BaMgB2O5 [C2] / SevenNet-0+D3(BJ) (machine-learned potential) / mean atomic volume 13 Å3/atom
TiIn [Pmma] / SevenNet-0 (machine-learned potential) / mean atomic volume 19 Å3/atom
SbRh₃ [Pm3̄m] / SCAN / mean atomic volume 15 Å3/atom
Mg₃PdGa₂Al₃ [P6̄2m] / vdW-DF3-opt1 / mean atomic volume 18 Å3/atom
SrGeP₂O₈ [C2/m] / r²SCAN / mean atomic volume 12 Å3/atom [experiment: SrGeP2O8 (C2/c): volume 12.17 Å³/atom (293 K, diffraction)]
A15 V₃As / HISS / mean atomic volume 13 Å3/atom
aluminium niobate [P2/c] / r²SCAN / mean atomic volume 10 Å3/atom
In₆PAs₅ [C222] / PBE0 / mean atomic volume 28 Å3/atom
InHSe [P1̄] / r²SCAN+D3(BJ) / mean atomic volume 25 Å3/atom
weberite-type La₃TaO₇, -0.5% uniaxial strain along [100] / PET-OMat-S (machine-learned potential) / mean atomic volume 15 Å3/atom
ScGaO₃ [R32] / r²SCAN+D3(BJ)-ATM / mean atomic volume 11 Å3/atom
Rb₂CdBr₄ [I4/mmm] / HSE / mean atomic volume 38 Å3/atom
chalcopyrite ZGP [I4̄2d] / r²SCAN / mean atomic volume 20 Å3/atom [experiment: volume 20.05 Å³/atom (diffraction)]
Nb₂Mo₃Al [R3̄m] / HSE12s / mean atomic volume 16 Å3/atom
Sc₆Zn₂CO [Fm3̄m] / HSE / mean atomic volume 17 Å3/atom
ZrGaAl₂ [I4/mmm], at 20 GPa / DFT-LDA / mean atomic volume 15 Å3/atom
VRuAs [F4̄3m] / WC / mean atomic volume 16 Å3/atom
YFI₂ [P6₃/mmc] / rVV10 / mean atomic volume 28 Å3/atom
wurtzite GaP [P63mc], -1.5% biaxial strain in the (11-20) plane / GFN1-xTB (tight binding) / mean atomic volume 22 Å3/atom [experiment: unstrained GaP (F-43m): volume 20.24 Å³/atom (diffraction)]
AgMgRhH₆ [F4̄3m] / mBEEF / mean atomic volume 9 Å3/atom
LaPdSi [P-6m2], +1.2% uniaxial strain along [1-100] / PET-MAD-S 1.6 (machine-learned potential) / mean atomic volume 22 Å3/atom
In₃BP₃Sb [Amm2] / r²SCAN+D3(BJ) / mean atomic volume 23 Å3/atom
Mg2LaYSc2Pt4 [C222] / HSE / mean atomic volume 21 Å3/atom
ordered CaHf₀.₅Zr₀.₅Sb₀.₅P₁.₅ [Pm], -1% biaxial strain in the (001) plane / HSE / mean atomic volume 22 Å3/atom